DFT results

Compound  Space group  System  experimental value  Theory  Remark  Result
Ca3CoMnO6  R-3c  neutral Co vacancy, 44-atom cell  Ca3CoMnO6 (R-3c): band gap 1.73 eV (film, UV-visible absorption)  PBEsol  -  calculated widest gap near the Fermi level 0.819 eV; calculated gap between filled and empty levels 0.000 eV
tetragonal SrAu5Zn (100) surface  I-4m2  10.7 Å film  -  r2SCAN  doubtful  density of states within about 0.2 eV of the Fermi level 0.292 states/eV per atom
orthorhombic CaH2F4  Fddd  -  CaH2F4 (phase not stated): density 2.613 g/cm³  HSE06  -  lattice constant a 5.576 Å; lattice constant b 10.12 Å; lattice constant c 10.73 Å; density 2.590 g/cm³; mean distance to the nearest neighbour 1.310 Å; shortest distance between two atoms 1.134 Å
ScV2B6  P6/mmm  neutral Sc-on-V antisite, 27-atom cell  -  r2SCAN  -  density of states within about 0.4 eV of the Fermi level 0.235 states/eV per atom
tetragonal PdAg8  I4/mmm  -  -  HSE06  -  calculated band gap 0.00 eV
tetragonal Rb3PtH5  P4/mbm  neutral Rb self-interstitial (Rb_{i}), 36-atom cell, from the pure elements  -  PBEsol  -  formation energy 1.49 eV
triclinic Mg6S4TeSe  P1  -  -  HSE06  -  formation energy -1.41 eV per atom
alpha-Ga2O3  R-3c  Au substituting for Ga, 1 in 16  undoped Ga2O3 (α, corundum, R-3c): band gap 5.1 eV  DD-RSH-CAM  -  calculated widest gap near the Fermi level 4.452 eV; calculated gap between filled and empty levels 4.452 eV; net spin moment of the cell 2 μB; largest spin moment on one atom 1.030 μB
Ruddlesden-Popper Sr2TiO4  I4/mmm  W substituting for Ti, 1 in 9  undoped Sr2TiO4 (I4/mmm): band gap 3.5 eV (powder, UV-Vis against BaSO4)  HSE06  -  calculated widest gap near the Fermi level 3.088 eV; calculated gap between filled and empty levels 0.599 eV
orthorhombic CaTi2O4  Cmcm  Pb dopant on a Ti site (Pb_{Ti}), 1 in 12  -  PBEsol  -  density of states within about 0.4 eV of the Fermi level 0.416 states/eV per atom
rhombohedral MgSnIn4Se8  R3m  neutral In vacancy (V_{In}) (4-fold site), 28-atom cell  -  r2SCAN  -  mean outward shift of the defect site's first shell of neighbours 0.004 Å; largest shift of a host atom 0.305 Å
AlNbCN  P3m1  (11-20) surface, 9.7 Å film  -  HSE06  -  work function 3.58 eV
orthorhombic Ru4Ni  Immm  -  -  PBEsol  -  density of states within about 0.2 eV of the Fermi level 0.966 states/eV per atom; shear modulus (Hill average) 176.8 GPa; Young's modulus (Hill average) 447.0 GPa; Poisson's ratio (Hill average) 0.264; longitudinal speed of sound in a polycrystal 6.790 km/s; transverse speed of sound in a polycrystal 3.843 km/s
Ga2STe2  Imm2  (100) surface, 8.2 Å film  -  LDA  doubtful: it includes the strain energy of another functional's geometry  surface energy 0.44 J/m²
Zr2TiPt2NiGe3  Imm2  -  -  PBEsol  -  formation energy -0.90 eV per atom
4H-AgI  P63mc  sheet, 4 layers  -  HSE06+D3  -  mean electron effective mass 0.28 electron masses
tetragonal Np2Rh2In  P4/mbm  -  -  PBEsol  -  density of states within about 0.2 eV of the Fermi level 2.610 states/eV per atom; spin polarisation near the Fermi level 74.98 %; largest spin moment on one atom 3.119 μB
orthorhombic LaLu2NiAl3Ge2  Amm2  -  -  PBEsol  -  volume 19.1 Å³ per atom
tetragonal MgZn2S3 (100) surface  I-4m2  5.8 Å film  -  r²SCAN+D4  doubtful: it includes the strain energy of another functional's geometry  surface energy 0.72 J/m²
monoclinic Ti4PbSiN2  P2/m  -  -  r2SCAN  doubtful: the cells may differ in a second way, such as a distortion that only some of them made, so their differences needn't come from the stated change  density of states within about 0.4 eV of the Fermi level 0.541 states/eV per atom; energy of mixing from Ti2PbN and Ti2SiN in the R-3m structure 44.37 meV/atom
rhombohedral Ag2Cr3TaS8  R-3m  -  -  HSE06  -  largest spin moment on one atom 2.944 μB
Heusler ZrRu2Sn  -  In dopant on a Sn site (In_{Sn}), 1 in 8  -  PBEsol  -  density of states within about 0.4 eV of the Fermi level 0.303 states/eV per atom
trigonal Ca2CdO3 (10-10) surface  P-3m1  5.9 Å film  -  PBEsol  -  ionization potential 4.75 eV
PbO2  -  (010) surface slab, about 15 Å thick  -  HSE06  -  ionization potential 8.53 eV